Simulation summary

Compound; Space group; Case; Method; Remark; net spin moment [Bohr magnetons per atom]; experiment
trigonal Ti2Ru; No. 164; -; DFT-HSE06; -; 0.5; -
hexagonal Mn2Pb; No. 194; -; LDA (VWN); -; 2.0; -
CoCu2; P-62m; on the lattice of CoAl2; mTASK; -; 0.7; -
L12 Ni3Fe; No. 221; under biaxial strain of +2.4% in the (001) plane; DFT-PBEsol; -; 1.2; unstrained Ni3Fe (Pm-3m): saturation moment per atom 1.183 μB (magnetic induction)
orthorhombic Ir2AsPO8; No. 44; -; DFT-HSE06; -; 0.0; -
tetragonal FeRh2In; No. 123; [100] axis strained by -4.5%, remaining dimensions unchanged; r2SCAN+rVV10; -; 1.1; -
monoclinic MgV2Br6; No. 12; cell parameters taken from MgV2Cl6; HISS; -; 0.7; -
Mn2Fe2Ni; I4mm; -0.5% uniaxial strain along [001]; DFT-HSE06; -; 3.1; -
NbCoMo4; Cmmm; -; r2SCAN+rVV10; -; 0.4; -
tetragonal Co2PtNiAl2; No. 115; -; DFT-PBEsol; doubtful; 0.3; -
tetragonal FeCoNi2; No. 123; under biaxial strain of -1% in the (001) plane; SCAN; -; 1.5; -
trigonal vanadium(IV) telluride (VTe2); No. 164; -; rVV10; -; 0.4; -
La2Cr4Si3GeC2; I4mm; -; DFT-r2SCAN; -; 0.6; -
VMn2Al; I4/mmm; -; DFT-r2SCAN; doubtful; 1.0; VMn2Al (L2_1, Fm-3m): saturation moment per atom 0.455 μB
monoclinic V3S3SeTe2; No. 8; -; PBEsol+SOC; -; 0.2; -
monoclinic NiC2N2SeS; No. 8; +1.5% uniaxial deformation along [010]; DFT-HSE06; -; 0.3; -